Simulation summary

HSE06@PBE gives ordered ZnS0.75Te0.25 [Cm, no. 8] (at a pressure of 4 GPa) a calculated band gap of 1.87 eV. MS2 predicts that LaPt2GeAs [Pmm2, no. 25] has a calculated band gap of 0.00 eV. HSE06@PBE gives AlInGa2O6 [P-3m1] (+1.5% biaxial strain in the (10-10) plane, other dimensions held) a calculated band gap of 3.27 eV. DFT-HSE06 gives InBAs2 [R3m, no. 160] a calculated band gap of 0.00 eV. In the lab, BaSe (Fm-3m) at ambient pressure shows a band gap of 3.58 eV. GW (G0W0 from LDA) gives B1 barium selenide (at a pressure of 2 GPa) a calculated band gap of 2.72 eV. DFT-HSE06 gives a sheet of NiPO3 (remark: not the ground state) a calculated band gap of 4.11 eV. rev-vdW-DF2 predicts that TiPS3 [C2/m, no. 12] has a calculated band gap of 0.00 eV. DFT (LDA) predicts that SnPb3 [P-4m2] has a calculated band gap of 0.00 eV. GW (G0W0 from PBE) predicts that cristobalite-type BPO4 [I-4] (+2.25% biaxial strain in the (001) plane) has a calculated band gap of 10.47 eV. PBE0@PBE predicts that Mg2ZnO3 [I4/mmm, no. 139] (-1.6% strain applied along the [100] axis) has a calculated band gap of 5.05 eV. PBE+D3(BJ) gives BiAlO3 [P3m1, no. 156] a calculated band gap of 1.21 eV. DFT-PBE predicts that Sr2HfRuO6 [P4/mcc, no. 124] ((001) biaxial strain, ε∥ = +2.4%, ε⊥ = 0) has a calculated band gap of 0.00 eV. DFT-PBE predicts that PtAl3 [P4/mmm, no. 123] has a calculated band gap of 0.00 eV. AM05 predicts that SrCd2As2 [P-3m1, no. 164] has a calculated band gap of 0.21 eV. DFT-PBE gives HfSiC2 [Cm, no. 8] (at the lattice parameters of TiSiC2) a calculated band gap of 0.00 eV. rev-vdW-DF2 predicts that SnSi2O6 [C2, no. 5] (-1% strain applied along the [001] axis) has a calculated band gap of 3.21 eV. HSEsol gives In3AlN4 [P3m1] a calculated band gap of 1.21 eV. r2SCAN0 gives GeHfO4 [Cmmm, no. 65] a calculated band gap of 4.35 eV. LAK predicts that InNaO [P4/mmm] (+2% biaxial strain in the (001) plane) has a calculated band gap of 0.00 eV. Experiment gives MgGeN2 (Pna21) a band gap of 4.28 eV (film, optical transmittance). HSE06@PBE predicts that MgGeN2 [P3m1] has a calculated band gap of 1.47 eV. DFT-PBEsol predicts that RuRhAgAl [F-43m, no. 216] has a calculated band gap of 0.00 eV. SCAN gives ordered Ge0.75Si0.25O2 [Cmmm, no. 65] a calculated band gap of 2.85 eV. In the lab, unstrained LaPb3 (Pm-3m) shows a band gap of 0 eV (a metal, no gap). DFT-PBEsol predicts that LaPb3 [Pm-3m] (on the lattice of LaIn3) has a calculated band gap of 0.00 eV. HSE06@PBE predicts that LiSbSe2 [Cm] has a calculated band gap of 0.24 eV.